| Formula | Space group | System | Functional | Result | observed |
|---|---|---|---|---|---|
| NbTa$_2$Si$_6$ | C222 | - | DFT-LDA | atomic volume 14.2 Å³/atom | - |
| VNbN$_2$ | Pmma | +0.5% biaxial strain in the (010) plane | MACE-MPA-0 (machine-learned potential) | strain energy E$_s$ 0.744 meV per atom; ⟨σ$_∥$⟩ (tension positive) 2.420 GPa | - |
| layered lithium cobalt oxide | R$\bar{3}$m | - | MACE-MPA-0 (machine-learned potential) | atomic volume 8.5 Å³/atom | volume 8.06 Å³/atom (diffraction) |
| TiHfSrBaO$_6$ | Pmm2 | - | GW (G₀W₀@PBE) | computed direct gap E$_g$,dir 4.389 eV | - |
| rock-salt titanium carbide | Fm$\bar{3}$m | - | AM05 | single-crystal elastic constant C44 177.8 GPa; ν (Hill average) 0.210; polycrystalline longitudinal sound velocity 10.30 km s⁻¹; shear sound speed (polycrystalline) 6.240 km s⁻¹; Debye temperature derived from elastic moduli 956.3 K | C44 178 GPa (halite, single crystal), Poisson's ratio 0.19, longitudinal speed of sound 10.03 km/s (298 K), transverse speed of sound 6.1 km/s (ceramic, 96% dense, pulse-echo ultrasonic), Debye temperature 929 K (300 K) |
| ZnMg$_4$O$_5$ | R$\bar{3}$m | - | SevenNet-l3i5 (machine-learned potential) | lowest zone-center optical phonon frequency (negative if imaginary) 101.4 1/cm | - |
| Ni$_3$MnF$_8$ | P2/m | - | DFT (PBEsol) | computed bandgap 0.56 eV | - |
| W$_2$GeSi$_3$ | C2/m | +1% uniaxial strain along [100] | SevenNet-0 (machine-learned potential) | strain energy E$_s$ 0.745 meV per atom; uniaxial stress (+ tensile, − compressive) 1.749 GPa | - |